[DFT (r2SCAN)] FeTi₂(PO₄)₃ in No. 167: volume = 12 A^3/atom
[r2SCAN+rVV10] SnS₀.₂₅Se₀.₇₅ in No. 62, random substitutional alloy: volume = 27 A^3/atom
[DFT (r2SCAN)] yttrium gallium garnet (Y₃Ga₅O₁₂): volume = 12 A^3/atom [experiment: volume 11.55 Å³/atom (diffraction)]
[DFT (r2SCAN)] Cr₂P in No. 189: volume = 13 A^3/atom [experiment: Cr2P (Imm2): volume 12.10 Å³/atom (diffraction)]
[DFT (r2SCAN)] Ca0.125Sr0.875SiO3 in P-1, random alloy: volume = 14 A^3/atom
[r2SCAN+U] V₁.₂₅Al₀.₇₅O₃ in No. 15, random substitutional alloy: volume = 10 A^3/atom
[DFT (r2SCAN)] W₀.₇₅Nb₀.₂₅ in No. 229, random substitutional alloy: volume = 16 A^3/atom
[r2SCAN+rVV10] BaScPt in No. 129: volume = 31 A^3/atom
[DFT (r2SCAN)] Ga0.933Ru0.067As in F-43m, random alloy: volume = 23 A^3/atom
[DFT (r2SCAN)] CuAl₀.₁₂₅In₀.₈₇₅Se₂ in No. 122, random substitutional alloy: volume = 24 A^3/atom
[r2SCAN+U] Ni₅O₈ in No. 12: volume = 9 A^3/atom
[DFT (r2SCAN)] ScNiPdSn in No. 225, random substitutional alloy: volume = 16 A^3/atom
[r2SCAN+U] V₀.₇₅Cr₀.₂₅O₂ in No. 51, random substitutional alloy: volume = 10 A^3/atom
[r2SCAN+U] Ni0.5Mn0.5TiO3 in R-3, random alloy: volume = 11 A^3/atom
[DFT (r2SCAN)] Nb₅Ge₂.₂₅Ga₀.₇₅ in No. 140, random substitutional alloy: volume = 17 A^3/atom
[DFT (r2SCAN)] ZnSe0.964O0.036 in P63mc, random alloy: volume = 22 A^3/atom
[DFT (r2SCAN)] Mn₀.₅Hf₀.₅CoGe in No. 62, random substitutional alloy: volume = 14 A^3/atom
[DFT (r2SCAN)] Nb₃Te₀.₇₅Bi₀.₂₅ in No. 223, random substitutional alloy: volume = 18 A^3/atom
[DFT (r2SCAN)] Mo₀.₂₃₈Cr₀.₇₆₂Si₂ in No. 180, random substitutional alloy: volume = 12 A^3/atom
[r2SCAN+rVV10] Sc₂Te₁.₈₇₅S₁.₁₂₅ in No. 70, random substitutional alloy: volume = 26 A^3/atom
[DFT (r2SCAN)] In₂SiGeO₇ in No. 12, random substitutional alloy: volume = 12 A^3/atom
[r2SCAN+U] La₀.₅Y₀.₅VO₃ in No. 14, random substitutional alloy: volume = 12 A^3/atom
[DFT (r2SCAN)] calcium oxyapatite (Ca₁₀O(PO₄)₆): volume = 13 A^3/atom
[DFT (r2SCAN)] Gd₀.₆₂₅Bi₀.₃₇₅VO₄ in No. 141, random substitutional alloy: volume = 14 A^3/atom